Calculated properties

tetragonal Sc₅Sb₄Te (I4/m) / HSE06 (remark: doubtful: it includes the strain energy of another functional's geometry) / formation energy per atom -1.19 eV/atom
monoclinic Ca₂O₂Cl₃ (C2/m) / MACE-MPA-0 (machine-learned potential) (remark: doubtful: it relaxed to a cell whose proportions differ from the given one's by over 8%) / minimum optical phonon frequency ω_min at the Γ point (imaginary modes negative) 77.76 cm⁻¹
tetragonal Sc₂NiAl(110) slab (P4/mmm), 4.5 Å slab / LDA (remark: doubtful: it includes the strain energy of another functional's geometry) / surface formation energy 1.57 J/m2
tetragonal Mn₂FePtNi₂ (P4mm) / PBEsol / formation energy per atom -0.02 eV/atom
orthorhombic KTaO₃ (Cmmm), neutral vacant K site (Va_K), 30 atoms per supercell / HSE06 / theoretical largest energy gap near the Fermi level 3.621 eV / theoretical electronic gap between occupied and empty levels 0.000 eV [expt.: undoped KTaO3 (Pm-3m): band gap 3.6 eV (powder, diffuse reflectance absorption spectroscopy)]
trigonal Mg₂SeI₂ (P3̄m1), isolated sheet, 3L / r²SCAN+D3(BJ) / energy of cleavage 0.23 J/m2
Ba2SrIn (P1), Ca substituting for Ba (11-fold site), 1 in 16 / PBEsol / a-axis length 7.308 angstrom / unit cell dimension b 10.57 angstrom / unit cell dimension c 10.59 angstrom / average distance from the dopant site to its 11 nearest neighbors 3.903 angstrom / relative change in volume per atom -1.208 %
orthorhombic Be₄Zn₃CdS₂Te₆ (Fmm2) / PBEsol / hole effective mass mh* harmonically averaged over directions 0.284 m0 / formation energy referenced to the Pmm2 phases of Be₂Cd₂STe₃ and Be₂Zn₂STe₃ 5.238 meV atom⁻¹